Calculations on rutile SnO2 (P42/mnm) with DFT (PBEsol) yield an average electron effective mass of 0.18 m0. As measured, it has an electron mass of 0.3 m_e (density-of-states).

Calculations on GeSb (P6$_{3}$/mmc) with MACE-MPA-0 (machine-learned potential) yield a formation enthalpy of 0.2 eV per atom.

Calculations on ordered GaSe$_{0.75}$S$_{0.25}$ (P3m1) with PET-OMAD-S+D3(BJ) (machine-learned potential) yield a formation enthalpy of -0.6 eV per atom.

With DFT (PBE), we obtain for In2AlAsBi2 (P3m1) (at 2 GPa) a density of states within about 0.2 eV of the Fermi energy of 0.078 states/eV per atom.

With HSE06 hybrid DFT, we obtain for ordered Mg$_{0.5}$Zn$_{0.5}$SiN$_{2}$ (Pc) (under uniaxial strain of +2.4% in the [010] direction) a calculated smallest direct gap of 5.337 eV.

Calculations on kesterite Cu$_{2}$ZnSnSe$_{4}$ (I-4) (under 0.5 GPa pressure) with DFT (PBE) yield a volume change of -0.866 %.

Calculations on ordered In$_{0.5}$Ga$_{0.5}$As$_{0.5}$Sb$_{0.5}$ (R3m) (under biaxial strain of +1% in the (0001) plane) with PET-OMat-S (machine-learned potential) yield an E(ε) − E(0) of 1.969 meV/atom and a mean in-plane stress (negative in compression) of 1.035 GPa.

With DFT (PBE), we obtain for Re2Zn (I4/mmm) (on the lattice of Re2Al) a density of states within about 0.2 eV of the Fermi energy of 0.500 states/eV per atom and an average Fermi velocity of 4.645 10⁵ m/s.

Calculations on L12 Ni$_{3}$Pt (Pm-3m) with DFT (PBE) yield a density of states within about 0.2 eV of the Fermi energy of 1.599 states/eV per atom, an electron spin polarization in an energy window around E$_{F}$ of -64.04 % and a largest atomic spin magnetic moment of 0.688 μB.

With PET-OMAD-S (machine-learned potential), we obtain for LaTiO$_{3}$ (R-3c) (under 2 GPa pressure) a volume per atom of 12 Å^3/atom. As measured, LaTiO3 (Pm-3m) at ambient pressure has a volume of 12.05 Å³/atom (diffraction).

With DFT (PBEsol), we obtain for ScGa$_{2}$AlO$_{6}$ (R3) (in the unit cell of ScIn$_{2}$AlO$_{6}$) (remark: doubtful) a hole effective mass (harmonic mean over directions) of 2.157 m0.

With PBE+D3(BJ), we obtain for HfV4S5Se5 (P3m1) (at 4 GPa) a volume per atom of 17 Å^3/atom.

Calculations on ZrMoSi4 (F222) with DFT (PBEsol) yield a theoretical density of 5.640 g/cm^3, an avg. NN distance r$_{NN}$ of 2.555 Å, a length of lattice vector a of 4.817 Å, a length of lattice vector b of 8.441 Å, a lattice parameter c of 8.676 Å and an average nearest-neighbor distance at the 14-coordinate Zr site of 2.876 Å.

With DFT (PBEsol), we obtain for a 2D form of MoReS$_{2}$Se$_{2}$ (biaxial in-plane strain ε = +1.5%) a density of states within about 0.2 eV of the Fermi energy of 0.575 states/eV per atom.

Calculations on HfSn$_{2}$N$_{4}$ (Pm) with PET-MAD-S 1.6 (machine-learned potential) yield a volume per atom of 16 Å^3/atom.

With EAM (force field), we obtain for FeCu (R-3m) a wavenumber of the lowest-lying optical phonon at the Brillouin zone centre (negative if imaginary) of 94.87 1/cm.

Calculations on Al$_{3}$As$_{2}$Sb (C222$_{1}$) with PET-OMat-S+D3(BJ) (machine-learned potential) yield a bulk modulus K of 66 GPa.

With MACE-MPA-0 (machine-learned potential), we obtain for ordered Ge$_{0.5}$Si$_{0.5}$O$_{2}$ (P2$_{1}$) a volume per atom of 16 Å^3/atom.

With PBE0@PBE, we obtain for ordered Hf$_{0.5}$Zr$_{0.5}$Se$_{2}$ (P-4m2) a calculated electronic band gap of 1.9 eV.

With DFT (PBEsol), we obtain for Sc2TiSiO7 (Cm) (+1% uniaxial strain along [100], other dimensions held) (remark: doubtful) a hole effective mass (harmonic mean over directions) of 5.069 m0.

Calculations on HfSnO$_{4}$ (Cmmm) (under uniaxial strain of -2% in the [010] direction) with DFT (PBE) yield a calculated smallest direct gap of 2.452 eV.

With DFT (PBE), we obtain for AgAuTe (Cmcm) (-4.5% uniaxial strain along [001], other dimensions held) an E(ε) − E(0) of 5.562 meV/atom and a stress along the uniaxial loading direction (positive for tension) of -1.675 GPa.

Calculations on NaLaTi$_{2}$O$_{6}$ (Cmmm) with r2SCAN meta-GGA yield a volume per atom of 12 Å^3/atom.

Calculations on WMo3S3Se5 (P3m1) (+3% shear strain between [0001] and [1-100]) with r2SCAN meta-GGA yield a hole effective mass (harmonic mean over directions) of 1.044 m0.